DFT results

When orthorhombic SRO (Imma, no. 74) ((010) biaxial strain, ε = +2%) is calculated with GGA-PBEsol, the net moment is 0.36 μB/atom. Measurements on unstrained SrRuO3 (GdFeO3-type orthorhombic perovskite, Pnma) find a saturation moment per atom of 0.32 μB (approximate).
When rhombohedral silver titanium chloride (Ag2TiCl6) (R-3, no. 148) is calculated with r²SCAN+D3(BJ), the computed band gap is 1.67 eV.
We ran rVV10 on CdAsI (P21/m) and found that its bulk modulus is 23 GPa.
We ran GGA-PBEsol on orthorhombic copper cadmium scandium telluride (CuCd2ScTe4) (Aem2, no. 39) and found that its energy of formation is -0.46 eV/atom.
We ran LDA on I-copper tungsten sulfide and found that its bulk modulus is 36 GPa.
We ran PBEsol+DMFT on orthorhombic Co2Cu4AgMg intermetallic (Pmm2, no. 25) and found that its largest lasting moment of a d shell in the paramagnet is 1.294 μB, its largest instantaneous moment of a d shell is 1.694 μB and its mass enhancement of the quasiparticles is 3.189.
When trigonal Ga3AlSe3S (P3m1, no. 156) is calculated with HSE06+D3(BJ), the computed band gap is 1.82 eV.
We ran r²SCAN on monoclinic Ni4Pd3In3 intermetallic (P2/m, no. 10) and found that its elastic Debye temperature is 250.2 K.
When trigonal silicon carbide (P3m1, no. 156) (+2% [1-100] uniaxial strain, lateral dimensions fixed) is calculated with LDA, the mean electron mass is 0.35 m_e. As measured, unstrained SiC (α, wurtzite, P63mc) has an electron mass of 0.6 m_e.
When tetragonal dichromium boride (I4/mcm, no. 140) (+2% uniaxial strain parallel to [001]) is calculated with HSE06, the computed band gap is 0.00 eV. As measured, unstrained Cr2B (tetragonal, I4/mcm) has a band gap of 0 eV (metallic, no gap).
When Al3Ga3Sb4As2 (P3m1) is calculated with PET-OMat-S (machine-learned potential) (remark: without LO-TO splitting), the top optical phonon is 343 cm-1.
We ran HSE06 on trigonal lithium niobium fluoride (Li2NbF6) (P-31m, no. 162) and found that its computed band gap is 0.00 eV.
We ran WC on tetragonal lithium iron sulfide (LiFeS2) (I4_1/amd, no. 141) (remark: doubtful: it includes the strain energy of another functional's geometry) and found that its energy of formation is -0.67 eV/atom.
When rhombohedral GeBi2Te4 (R-3m, no. 166) ((10-10) biaxial strain, ε = +1%) is calculated with r²SCAN+rVV10, the mean electron mass is 0.12 m_e.
We ran PBE0 on orthorhombic Pb2SnSSe2 (Imm2, no. 44) and found that its computed band gap is 0.76 eV.
We ran GGA-PBEsol on rhombohedral gold aluminum iron oxide (Au2AlFeO4) (R-3m, no. 166) (remark: doubtful) and found that its energy of formation is -1.38 eV/atom.
We ran PBEsol+DMFT on ZrTi2N3 (I4/mmm) (-2.25% uniaxial strain along [110]) and found that its largest lasting moment of a d shell in the paramagnet is 0.108 μB, its largest instantaneous moment of a d shell is 1.440 μB and its mass enhancement of the quasiparticles is 1.175.
When cubic LiLuNiPb intermetallic (F-43m, no. 216) ((001) biaxial strain, ε = +1.5%) is calculated with MS2, the volume is 17.1 Å³/atom.
We ran rev-vdW-DF2 on rhombohedral Al2NP (R3m, no. 160) (remark: without LO-TO splitting) and found that its top optical phonon is 637 cm-1.
We ran PET-OMat-S (machine-learned potential) on orthorhombic Mo3RuIrPt intermetallic (Amm2, no. 38) (remark: without LO-TO splitting) and found that its top optical phonon is 232 cm-1.
We ran RPA@PBEsol on cubic lithium nickel carbide (LiNi3C) (Pm-3m, no. 221) (remark: doubtful: it includes the strain energy of another functional's geometry) and found that its energy of formation is 0.00 eV/atom.
When monoclinic strontium calcium magnesium oxide (SrCa4MgO6) (C2/m, no. 12) is calculated with PBEsol+D3 (remark: doubtful: it includes the strain energy of another functional's geometry), the energy of formation is -3.09 eV/atom.
When orthorhombic TiCo intermetallic (Pnma, no. 62) is calculated with optB88-vdW (remark: doubtful: it includes the strain energy of another functional's geometry), the energy of formation is -0.41 eV/atom. Measurements on TiCo (Pm-3m) find a formation enthalpy of -82.6 kJ/mol (298 K, direct synthesis calorimetry).
When AuCu3 (I4/mmm) is calculated with HLE17, the density of states within about 0.2 eV of the Fermi level is 0.254 states/eV per atom and the mean Fermi velocity is 12.28 10⁵ m/s.
We ran r²SCAN on monoclinic Y2WMoSi2C (Cm, no. 8) (+1% uniaxial strain parallel to [001]) and found that its lattice constant a is 11.12 Å, its lattice constant b is 3.811 Å, its lattice constant c is 7.203 Å, its density is 7.065 g/cm³, its mean distance to the nearest neighbour is 2.304 Å and its shortest distance from C to its first shell of neighbours is 1.996 Å.
We ran HISS on rhombohedral barium niobium arsenide (BaNbAs2) (R-3m, no. 166) (in the BaNbP2 lattice) and found that its density of states within about 0.2 eV of the Fermi level is 0.480 states/eV per atom and its mean Fermi velocity is 4.862 10⁵ m/s.
When orthorhombic Au3NbS2Se2 (Cmm2, no. 35) is calculated with HSE06, the computed smallest direct gap is 2.062 eV.
We ran SOGGA on monoclinic ZrSeTe (C2/m, no. 12) (-0.8% uniaxial strain parallel to [010]) and found that its computed band gap is 0.00 eV.
When rhombohedral Cd2Zn2SSe3 (R3m, no. 160) is calculated with GGA-PBEsol, the mean electron mass is 0.08 m_e.
We ran LAK on trigonal BaSr2RuSb2O6 (P3m1, no. 156) ((0001) plane strained biaxially by +3%, remaining dimensions unchanged) and found that its density of states within about 0.4 eV of the Fermi level is 0.297 states/eV per atom.
We ran AM05 on orthorhombic SrAu2GeO4 (I222, no. 23) and found that its computed band gap is 0.48 eV.
We ran r²SCAN on trigonal RuAgCo intermetallic (P3m1, no. 156) (in the RuIrCo lattice) and found that its density of states within about 0.2 eV of the Fermi level is 0.760 states/eV per atom, its spin polarisation near the Fermi level is -19.22 % and its largest spin moment on one atom is 1.966 μB.